H$_{6}$AlO$_{4}$I in No. 15, Sn atom occupying an Al lattice site (Sn$_\text{Al}$), substitution level 1/4 | r2SCAN | total magnetic moment per cell 1 μ_B | highest spin magnetic moment among all atomic sites 0.239 μ_B
ZrS2Br2, neutral S vacancy (site 1 of 2) in a sheet, 30-atom cell | HISS | calculated widest gap in the density of states around E$_{F}$ 2.945 eV | calculated gap between the highest occupied and lowest unoccupied levels 2.945 eV
ZrCo$_{2}$P$_{2}$ in No. 69 | PBEsol (remark: doubtful: it relaxed to a cell whose proportions differ from the given one's by over 8%) | near-Fermi-level density of states (DOS, window half-width ≈ 0.4 eV) 0.559 states/eV per atom | near-E$_{F}$ spin polarization -2.04 % | highest spin magnetic moment among all atomic sites 0.483 μ_B
Lu$_{2}$S$_{2}$Te in No. 71, (010)-oriented surface, thickness t = 13.1 Å | PBEsol | electron affinity (EA) 3.75 eV
ZrTaC in No. 12 | r2SCAN | formation energy from the elements -0.70 eV/atom
Ba$_{4}$RhAu in No. 123 | r2SCAN | near-Fermi-level density of states (DOS, window half-width ≈ 0.4 eV) 0.651 states/eV per atom
Zr$_{2}$VSe$_{6}$, Br atom occupying a Se lattice site (Br$_\text{Se}$) in a sheet, substitution level 1/24 | PBEsol | WF 5.46 eV
Ti$_{4}$MoIr$_{3}$ in No. 139, neutral missing Ti atom (v$_\text{Ti}$), calculated in a cell of 32 atoms | r2SCAN+SOC | near-Fermi-level density of states (DOS, window half-width ≈ 0.4 eV) 0.399 states/eV per atom
Ta$_{2}$Se$_{3}$ in No. 11, (010)-oriented surface, thickness t = 6.7 Å | r2SCAN | near-Fermi-level density of states (DOS, window half-width ≈ 0.2 eV) 0.374 states/eV per atom
Mg$_{3}$Y$_{3}$PdGa$_{2}$ in No. 157, neutral interstitial Y (Y$_\text{i}$), calculated in a cell of 27 atoms | PBEsol (remark: doubtful: a label or description may not fit the structure that was computed) | near-Fermi-level density of states (DOS, window half-width ≈ 0.4 eV) 0.570 states/eV per atom
BaGaAlTe4 in P4/nbm, (100) surface, 4.2 Å film | HSE06 | ionization potential 5.76 eV
stannite-type Cu$_{2}$CoGeS$_{4}$, Cd atom occupying a Cu lattice site (Cd$_\text{Cu}$), substitution level 1/8 | HSE06 (remark: not the ground state) | calculated widest gap in the density of states around E$_{F}$ 1.313 eV | calculated gap between the highest occupied and lowest unoccupied levels 0.000 eV | total magnetic moment per cell 11 μ_B | highest spin magnetic moment among all atomic sites 2.387 μ_B
Sr$_{2}$Cu$_{2}$CoO$_{2}$Se$_{2}$ in No. 139 | PBEsol | volume 16.0 Å^3/atom; vs lab value: volume = 16.72 Å³/atom (298 K, diffraction)
US2O9 in P-1, N substituting for O (site 2 of 9), 5.56% N | r2SCAN | total magnetic moment per cell 1 μ_B | highest spin magnetic moment among all atomic sites 0.495 μ_B
delafossite AgInO2 in R-3m | RS-DDH | calculated widest gap in the density of states around E$_{F}$ 1.917 eV | calculated gap between the highest occupied and lowest unoccupied levels 1.917 eV; vs lab value: band gap = 2.0 eV
GeAs$_{2}$Te$_{4}$ in No. 166, S atom occupying a Ge lattice site (S$_\text{Ge}$), substitution level 1/4 | LDA (remark: doubtful: it includes the strain energy of another functional's geometry) | substitution energy E$_{sub}$ 0.75 eV